Simulation summary

| Crystal | Space group | System | measured | Method | Result |
|---|---|---|---|---|---|
| Co3Al4 | C2/m | - | - | r2SCAN | lattice constant a 6.931 Å; lattice constant b 4.001 Å; lattice constant c 6.803 Å; density 5.330 g/cm³; mean distance to the nearest neighbour 2.408 Å; mean distance from Al to its 11 nearest neighbours 2.604 Å |
| GeI2 | P63mc | - | c = 13.33 Å (Cd(OH)Cl type (C27)) | r²SCAN+rVV10 | lattice constant a 4.221 Å; lattice constant c 13.82 Å; density 5.082 g/cm³; mean distance to the nearest neighbour 3.000 Å; mean spacing of the layers 6.913 Å |
| Ti4Rh5Cu | P4/mmm | - | - | PBEsol | lattice constant a 3.111 Å; lattice constant c 14.53 Å |
| Pb4SnSe2Te3 | Cm | - | - | HSE06 | lattice constant a 15.04 Å; lattice constant b 4.489 Å; lattice constant c 11.01 Å; density 7.667 g/cm³; mean distance to the nearest neighbour 3.044 Å; β of the conventional cell 119.8 ° |
| Ba2PtInO6 | Fm-3m | N substituting for O, 1 in 24 | - | r2SCAN | lattice constant a 8.245 Å; mean distance from the doped site to its 2 nearest neighbours 2.036 Å; change in volume per atom 0.237 % |
| YPt6B2 | P6/mmm | - | - | r2SCAN | lattice constant a 5.548 Å; lattice constant c 5.522 Å |
| Mo4GaGeC2 | P-6m2 | Sb substituting for Ge, 1 in 4 | - | r2SCAN | lattice constant a 3.112 Å; lattice constant c 12.85 Å; mean distance from the doped site to its 6 nearest neighbours 2.785 Å; change in volume per atom 1.373 % |
| CaIrO3-type MgGeO3 | - | tellurium atom occupying a germanium lattice site (TeGe), 1 in 6 | - | HSE06 | lattice constant a 2.883 Å; lattice constant b 9.536 Å; lattice constant c 7.116 Å; mean distance from the doped site to its 6 nearest neighbours 2.135 Å; change in volume per atom 7.874 % |
| MnFe2Pt2Ni | P2/m | aluminum atom occupying a platinum lattice site (AlPt), 1 in 16 | - | r2SCAN | lattice constant a 2.771 Å; lattice constant b 2.772 Å; lattice constant c 10.39 Å; mean distance from the doped site to its 12 nearest neighbours 2.716 Å; change in volume per atom -0.325 % |
| B2 CoAl | Pm-3m | Fe substituting for Al, 1 in 16 | - | PBEsol | lattice constant a 2.829 Å; mean distance from the doped site to its 8 nearest neighbours 2.434 Å; change in volume per atom -0.134 % |
| Zr2RuPd | P4/mmm | - | - | r2SCAN | lattice constant a 3.257 Å; lattice constant c 6.769 Å; density 9.018 g/cm³; mean distance to the nearest neighbour 2.841 Å; shortest distance between two atoms 2.824 Å |
| GaN | P42/mnm | - | - | HSE06 | lattice constant a 5.469 Å; lattice constant c 3.182 Å |
| V2TiMoO8 | Cmm2 | - | - | r2SCAN | lattice constant a 6.495 Å; lattice constant b 6.557 Å; lattice constant c 5.839 Å |
| cubic Nb3Sn | - | antimony atom occupying a tin lattice site (SbSn), 1 in 8 | - | r2SCAN | lattice constant a 5.302 Å; mean distance from the doped site to its 12 nearest neighbours 2.953 Å; change in volume per atom -0.153 % |
| Rb2TeBr4I2 | I4/m | - | - | r2SCAN | lattice constant a 7.787 Å; lattice constant c 11.58 Å; density 4.122 g/cm³; mean distance to the nearest neighbour 2.977 Å; mean distance from Br to its nearest neighbour 2.724 Å |
| Fe6CoPt | I4/mmm | silver atom occupying a platinum lattice site (AgPt), 1 in 4 | - | PBEsol | lattice constant a 5.754 Å; lattice constant c 5.737 Å; mean distance from the doped site to its 8 nearest neighbours 2.495 Å; change in volume per atom 0.048 % |
| TiNb2V3N6 | P1 | - | - | PBEsol | lattice constant a 4.192 Å; lattice constant b 5.144 Å; lattice constant c 6.023 Å |
| CaAl2O4 | P21/m | rhodium atom occupying a calcium lattice site (RhCa), 1 in 4 | - | HSE06 | lattice constant a 5.543 Å; lattice constant b 3.750 Å; lattice constant c 7.022 Å; mean distance from the doped site to its 7 nearest neighbours 2.406 Å; change in volume per atom -0.873 % |
| Sr3Ti2AlO9 | P-3m1 | niobium atom occupying a titanium lattice site (NbTi), 1 in 6 | - | r2SCAN | lattice constant a 5.488 Å; lattice constant c 6.726 Å; mean distance from the doped site to its 6 nearest neighbours 1.971 Å; change in volume per atom 0.835 % |
| Sc3PTe | P-1 | - | - | r2SCAN | lattice constant a 3.929 Å; lattice constant b 6.403 Å; lattice constant c 8.694 Å |
| cinnabar-type HgSe | - | carbon atom occupying a selenium lattice site (CSe), 1 in 12 | - | r²SCAN+D3(BJ) | lattice constant a 4.201 Å; lattice constant c 9.664 Å; mean distance from the doped site to its 2 nearest neighbours 2.135 Å; change in volume per atom -6.068 % |
| CoPtNi2 | P4/mmm | - | - | r2SCAN | lattice constant a 3.623 Å; lattice constant c 3.659 Å |
| HgZn4SeTe4 | Cm | - | - | PBEsol | lattice constant a 7.423 Å; lattice constant b 4.302 Å; lattice constant c 17.75 Å; density 6.218 g/cm³; mean distance to the nearest neighbour 2.595 Å; mean distance from Zn to its 4 nearest neighbours 2.605 Å |
| AgNCO | Cmcm | - | a = 3.88, b = 10.752, c = 5.804 Å (crystal structure redetermination, on the paper's own axes) | r²SCAN+D3(BJ) | lattice constant a 3.689 Å; lattice constant b 10.93 Å; lattice constant c 5.826 Å |